Calculated properties

rSCAN predicts that the point defect As_{Si} in Co3NiSi8 (No. 221) (on 1 of 16 sublattice sites) (remark: doubtful: it includes the strain energy of another functional's geometry) has a substitutional energy of 0.81 eV. vdW-DF2 predicts that HfPtSi (No. 62) (remark: doubtful: it includes the strain energy of another functional's geometry) has a ΔEf of -0.74 eV atom⁻¹. DFT (LDA) gives Ge substituting for Al (site 5 of 8) in Al4P3As (Pm) (12.5% Ge) a calculated largest spacing between adjacent energy levels near the Fermi level of 0.961 eV and a calculated energy gap between occupied and unoccupied states of 0.000 eV. PET-OMat-S (machine-learned potential) gives the point defect Al_{Ga} in GaInO4Zn (No. 160) (on 1 of 4 sublattice sites) a substitutional energy of -2.79 eV. DFT (LDA) predicts that a sheet of Sb2STe2 (R3m) (3 layers) (remark: doubtful: it includes the strain energy of another functional's geometry) has a cleaving energy of 0.47 J m⁻². DFT (LDA) predicts that GaAlN2 (Pmn21) has a calculated VBM–CBM gap of 2.92 eV. DFT-PBEsol gives Sn3GeSi4C8 (R3m) an average volume per atom of 12.6 Å3/atom. When unstrained Ga0.5In0.5P (CuPt-ordered, R3m) is measured, the band gap is 1.85 eV (298 K, ordered alloy, smallest gap observed). DFT-PBEsol predicts that CuPt-ordered InGaP2 (R3m) (under +1.5% of biaxial strain in the (0001) plane ({111} on the underlying cubic axes)) has a calculated largest spacing between adjacent energy levels near the Fermi level of 0.390 eV and a calculated energy gap between occupied and unoccupied states of 0.390 eV. DFT (LDA) gives a neutral Pt vacancy in L12 YPt3 (Pm-3m) (32-atom cell, Pt-rich) (remark: doubtful: it includes the strain energy of another functional's geometry) an E_f of 1.85 eV. DFT-PBE predicts that the (010) facet of CoSiV (No. 62) (slab thickness = 7.1 Å) has a surface formation energy of 2.98 J m⁻². Measurements on LaMnSi (P4/nmm) find a = 4.181 Å. DFT-PBEsol predicts that LaMnSi (No. 129) has a lattice parameter along the a axis of 3.986 Å, a c-axis length of 7.430 Å, a crystal density of 6.243 g cm⁻³, an average nearest-neighbor distance ⟨dNN⟩ of 2.597 Å and an average distance from Mn to its 4 nearest neighbors of 2.381 Å. Measurements on Ag (Fm-3m) find a work function of 4.46 eV (average value). LDA+SOC predicts that the (0001) facet of hcp Ag (slab thickness = 4.8 Å) has a WF of 4.84 eV. MACE-MPA-0 (machine-learned potential) gives the (100) facet of ordered In0.8Ga0.2Sb (No. 119) (slab thickness = 9.3 Å) a surface formation energy of 0.39 J m⁻². DFT-PBE predicts that Ir2PdZnB2 (Cc) has a N(E) within ~0.4 eV of EF of 0.284 states/eV per atom. In experiments on AsNi (P63/mmc), the formation enthalpy is -72 kJ/mol (hexagonal, 298 K). DFT-PBEsol predicts that nickeline (AsNi) (No. 194) (remark: doubtful: it includes the strain energy of another functional's geometry) has a ΔEf of -0.32 eV atom⁻¹. PET-OMAD-S+D3(BJ) (machine-learned potential) gives the (100) facet of ordered Mg0.8Cd0.2S (No. 119) (slab thickness = 6.0 Å) a surface formation energy of 0.82 J m⁻². Experiment gives AlSb (zincblende, F-43m) an electron affinity of 3.6 eV (300 K). MS2 gives the (11-20) facet of wurtzite AlSb (No. 186) (slab thickness = 10.9 Å) a CBM depth below vacuum of 3.87 eV. DFT (LDA) predicts that a neutral S vacancy (site 2 of 3) in TiSnS3Se (P3m1) (24-atom cell, from the pure elements) (remark: doubtful) has an E_f of 2.89 eV. PET-OMat-S (machine-learned potential) predicts that C4Ge4Si7Sn (No. 156) has a bulk modulus B0 of 98 GPa. rSCAN predicts that the (110) surface of chalcopyrite BeSiN2 (I-42d) (10.1 Å film) has a calculated VBM–CBM gap of 2.90 eV. DFT-r2SCAN predicts that a (001) film of CoCu2 (about 11 Å thick) has a N(E) within ~0.2 eV of EF of 0.726 states/eV per atom, a spin polarisation near the Fermi level of -58.50 % and a highest spin magnetic moment among all atomic sites of 1.871 Bohr magnetons. Measurements on O2Zr (P21/c) find a formation enthalpy of -1097.5 kJ/mol, or -3.7915 eV/atom (baddeleyite, 298.15 K). DFT-r2SCAN predicts that m-O2Zr has a ΔEf of -3.75 eV atom⁻¹. DFT-PBEsol predicts that the (010) facet of Ge3PdPt5 (No. 38) (slab thickness = 5.8 Å) has a surface formation energy of 1.64 J m⁻². DFT-r2SCAN gives the point defect Al_{Sn} (next to 3 Ge and 1 Sn) in ordered Sn0.5Ge0.3Si0.2 (No. 160) (doped with 6.67% aluminum) a N(E) within ~0.4 eV of EF of 0.107 states/eV per atom.